FeGe3Mn2 (No. 65)
functional: GGA-PBEsol
net magnetic moment μ: 0.9 μB per atom

Hg3ZnSeSTe2 (P3m1), 1 + 1 superlattice
functional: Stillinger-Weber (force field)
single-crystal elastic constant C44: 17.89 GPa
highest Γ-point phonon frequency of the simulation cell: 329.8 1/cm
isotropic Poisson ratio (VRH): 0.343
speed of sound (longitudinal, polycrystalline): 3.184 km s⁻¹
polycrystalline transverse sound velocity: 1.556 km s⁻¹
θD from the mean sound velocity: 170.1 K

S2SeSnTeZr (No. 7), 2/2 superlattice
functional: GGA-PBEsol
computed band gap: 0.0 eV

F2SSc2Se (No. 99), 1/1 superlattice
functional: HISS+SOC
effective mass of electrons: 0.42 m_0

inverse Heusler Fe2CoSi (F-43m)
functional: r²SCAN
net magnetic moment μ: 1.3 μB per atom
experiment: saturation moment per atom 1.3 μB (polycrystal, 1.8 K, SQUID magnetometry)

Ta5Cu (P4/mmm)
functional: r²SCAN
atomic volume: 17 Å3/atom

Mg2SnGeO6 (Amm2), 2 + 2 superlattice
functional: HSE
median energy of optical transitions: 11.85 eV

AsTa (No. 62)
functional: HSE
computed band gap: 0.0 eV

C2FeLa (No. 9)
functional: HSE
remark: doubtful: it includes the strain energy of another functional's geometry
ΔHf: -0.1 eV atom⁻¹

Hf2Ir3Ni3 (No. 47)
functional: r²SCAN
DOS near EF (about ±0.4 eV): 0.729 states/eV per atom

CNbZr (No. 156), 1/1 superlattice
functional: HSE
computed band gap: 0.0 eV

MgSe (No. 136)
functional: r²SCAN
computed band gap: 3.3 eV
experiment: MgSe (zincblende, F-43m): band gap 4.0 eV